First-principles data

- MgCoF4 [Cmmm]: DFT (PBE) largest atomic spin magnetic moment 2.635 μB
- HCrO2 [Pm], uniaxially strained by +1.2% along [001]: RPBE largest atomic spin magnetic moment 2.732 μB
- VNbO4 [P21], spins alternating (001) planes: r2SCAN meta-GGA largest atomic spin magnetic moment 1.694 μB
- YNiFeO4 [P-1]: r2SCAN meta-GGA largest atomic spin magnetic moment 4.010 μB
- SrCaCr4O8 [Immm]: r2SCAN meta-GGA largest atomic spin magnetic moment 2.890 μB
- BiFeO3 [R3c], spins alternating (0001) planes: DFT (PBE) largest atomic spin magnetic moment 3.639 μB; vs measured: BiFeO3 (rhombohedrally distorted perovskite, R3c): ordered moment 4.11 μB (single crystal, for Fe)
- LiMnZrF7 [Cmcm]: r2SCAN meta-GGA largest atomic spin magnetic moment 4.640 μB
- Li5CrF8 [R-3m]: PBE+U largest atomic spin magnetic moment 2.910 μB
- CuAlCr4S8 [F-43m]: DFT (PBEsol) largest atomic spin magnetic moment 2.950 μB; vs measured: ordered moment 2.2 μB (for Cr, 2 K, powder neutron diffraction)
- LaPrCl6 [P-6]: LDA (VWN) largest atomic spin magnetic moment 2.013 μB
- Mn2Zn2Nb2O9 [P-3c1]: r2SCAN meta-GGA largest atomic spin magnetic moment 4.480 μB
- RbCr11O17 [R3m]: r2SCAN meta-GGA largest atomic spin magnetic moment 3.500 μB
- K2NaMn2O4 [Fddd]: PBE+U largest atomic spin magnetic moment 4.270 μB
- Co5MnO12 [C2/m]: PBE+D3(BJ) (remark: doubtful) largest atomic spin magnetic moment 2.367 μB
- LiCrS2 [P-3m1]: LDA+U (remark: not the ground state) largest atomic spin magnetic moment 2.934 μB; vs measured: ordered moment 2.26 μB (for Cr, powder neutron diffraction)
- ZrFeGe2 [Immm]: DFT (PBE) largest atomic spin magnetic moment 1.470 μB
- Sr2TiMnO6 [P4/mmm]: RPBE (remark: not the ground state) largest atomic spin magnetic moment 2.769 μB
- CrI2 [P21]: TPSS largest atomic spin magnetic moment 3.676 μB; vs measured: CrI2 (Cmc21): ordered moment 2.95 μB (for Cr, 8 K, time-of-flight neutron powder diffraction)
- BaSb2Co2O7 [C2]: PBE+U largest atomic spin magnetic moment 2.930 μB
- La4AgFeO8 [Cmmm]: r2SCAN meta-GGA largest atomic spin magnetic moment 3.990 μB
- PbSrFeBiO6 [F-43m]: WC (remark: not the ground state) largest atomic spin magnetic moment 2.414 μB
- MnSbO3 [R3m], -2% biaxial strain in the (0001) plane: RPBE largest atomic spin magnetic moment 3.682 μB
- NdOI [P4/nmm]: r2SCAN meta-GGA largest atomic spin magnetic moment 2.712 μB
- NaEuHfWO6 [F-43m]: r2SCAN meta-GGA largest atomic spin magnetic moment 6.522 μB